First-principles data

We ran LAK on Ba3S4Te3Zr2 (space group I4mm, No. 107) (remark: doubtful: it includes the strain energy of another functional's geometry) and found that its formation enthalpy is -1.75 eV atom⁻¹. When ScGaAl2O6 (space group R3) (+4.5% biaxial strain in the (0001) plane, other dimensions held) is calculated with PBEsol, the energy relative to the unstrained structure is 58.82 meV per atom and the average in-plane stress (tensile positive) is 19.74 GPa. We ran HSEsol on InHF2 (space group P4/mmm) and found that its theoretical lowest direct bandgap is 3.785 eV. When Au3Cd (space group Pm-3m, No. 221) is calculated with PBE, the mean atomic volume is 18.7 Å3/atom. Measurements on Au3Cd (P4/mmm) find a volume of 17.46 Å³/atom (diffraction). When Pb2SeTe (space group R-3m, No. 166) is calculated with HSE06@PBE, the theoretical lowest direct bandgap is 0.788 eV. As measured, PbSe0.5Te0.5 (alloy, Fm-3m) has a band gap of 0.3 eV (300 K, optical gap). We ran r²SCAN on Co8MoNb3 (space group P-4m2, No. 115) (at 6 GPa) (remark: doubtful: a missing or small moment may come from starting with too little spin, or none) and found that its mean atomic volume is 12.0 Å3/atom. When 8H-CSi (under uniaxial strain of -1.6% in the [1-100] direction) is calculated with PBE, the theoretical energy gap is 1.56 eV. Experimentally, unstrained CSi (8H, P63mc) has a band gap of 2.86 eV (indirect, exciton gap). When Sr3CdFe2O6 (space group C2/m) is calculated with PET-OMat-S (machine-learned potential), the mean atomic volume is 14.9 Å3/atom. When GaIr4Zr (space group F-43m, No. 216) is calculated with LDA, the mean atomic volume is 15.8 Å3/atom. We ran PBE on CdO3Sn (space group R32, No. 155) (ε_biax = -1.6% in the (11-20) plane) (remark: doubtful) and found that its hole effective mass (harmonic mean over directions) is 1.646 mₑ. We ran PBE on MoSe2Te2W (space group P-6m2, No. 187) and found that its theoretical energy gap is 0.44 eV. We ran HSEsol on CdCu2S4Ti (space group I-42m, No. 121) (ε_biax = -2.25% in the (110) plane) and found that its theoretical lowest direct bandgap is 1.824 eV. We ran PBEsol on N2OTi2 (space group I4/mmm, No. 139) and found that its min. optical phonon freq. at Γ (imag. as negative) is 201.6 1/cm. We ran HSE06 on Cd3S3SeZn (space group Pm, No. 6) (under uniaxial strain of +0.75% in the [010] direction) and found that its theoretical energy gap is 2.24 eV. When Se4TiZr (space group Imma, No. 74) is calculated with PBE, the theoretical energy gap is 0.00 eV. When C2NbTa (space group Pmm2, No. 25) is calculated with PBE, the mean density of states in a window of roughly ±0.2 eV centred on E_F is 0.807 states/eV per atom and the mean carrier speed at the Fermi energy is 3.516 10⁵ m/s. We ran HSE06@PBE on Ga3PAs2 (space group Cm) (+2% uniaxial strain along [010], other dimensions held) and found that its theoretical energy gap is 1.13 eV. When FeGeSn (space group Ima2, No. 46) (spin polarization neglected) is calculated with r²SCAN (remark: doubtful), the mean density of states in a window of roughly ±0.4 eV centred on E_F is 0.970 states/eV per atom. When Ir2PdRuSi8 (space group P2/m, No. 10) (at 2.5 GPa) is calculated with PET-OMAD-S (machine-learned potential), the mean atomic volume is 15.0 Å3/atom. We ran PBEsol on Zn4Te2SSe (space group Amm2) (at 4 GPa) and found that its hole effective mass (harmonic mean over directions) is 0.220 mₑ. When SSe5Sn3 (space group P3m1, No. 156) is calculated with r²SCAN+rVV10 (remark: doubtful: it includes the strain energy of another functional's geometry), the formation enthalpy is -0.47 eV atom⁻¹. When AlBNP (space group Cm, No. 8) is calculated with r²SCAN+rVV10, the theoretical energy gap is 0.00 eV. When FeMn (space group Pm-3m, No. 221) (under uniaxial strain of -1.5% in the [111] direction) is calculated with PBEsol, the lattice constant a is 2.765 angstrom, the crystal density is 8.706 g/cm^3, the mean nearest-neighbor separation is 2.365 angstrom, the minimum distance from Fe to its nearest neighbors is 2.365 angstrom, the d_max from Fe to its first coordination shell is 2.404 angstrom and the avg. transverse strain ε_T is 0.352 %. When CdSe (space group Fm-3m) (started as rocksalt) is calculated with PBE+D3(BJ), the Voigt–Reuss–Hill shear modulus is 31.12 GPa, the VRH Young's modulus is 81.14 GPa, the elastic stiffness constant C11 is 124.4 GPa, the elastic stiffness constant C12 is 41.09 GPa, the elastic stiffness constant C44 is 25.57 GPa and the ν_H is 0.304. In experiments on CdSe (P63mc), the shear modulus is 15.3 GPa, the Young's modulus is 42 GPa and the Poisson's ratio is 0.37. We ran PBE+U on PtFe4O5 (space group P2/m) and found that its formation enthalpy is -1.26 eV atom⁻¹. We ran r²SCAN+rVV10 on Cd2SeTe (space group R3m, No. 160) (remark: doubtful: it includes the strain energy of another functional's geometry) and found that its formation enthalpy is -0.59 eV atom⁻¹. We ran MACE-MPA-0 (machine-learned potential) on AsIn2P (space group R3m, No. 160) ((11-20) in-plane biaxial strain of +2.4%, no out-of-plane cell relaxation) and found that its energy relative to the unstrained structure is 13.36 meV per atom and its average in-plane stress (tensile positive) is 3.003 GPa. We ran GW (G0W0 from PBE) on MoSe4W (space group P-6m2, No. 187) ((0001) in-plane biaxial strain of +2%, no out-of-plane cell relaxation) and found that its theoretical energy gap is 1.19 eV. Measurements on Mo0.5W0.5Se2 (monolayer, P63/mmc) find an optical gap of 1.57 eV (monolayer, 300 K, photoluminescence). When Mn3O8W (space group C2/m, No. 12) is calculated with PBE (remark: doubtful), the lattice constant a is 9.305 angstrom, the c is 4.677 angstrom and the conventional-cell β is 92.97 °. When I4InNa (space group P3m1, No. 156) is calculated with PBE+D3(BJ), the formation enthalpy is -0.85 eV atom⁻¹. We ran LDA on InGa3Sb4 (space group R3m) (remark: doubtful: it includes the strain energy of another functional's geometry) and found that its formation enthalpy is -0.09 eV atom⁻¹. When SnGe2Si3N8 (space group C2) is calculated with SevenNet-0 (machine-learned potential) (remark: without LO-TO splitting), the ω_max(Γ) is 918 1/cm.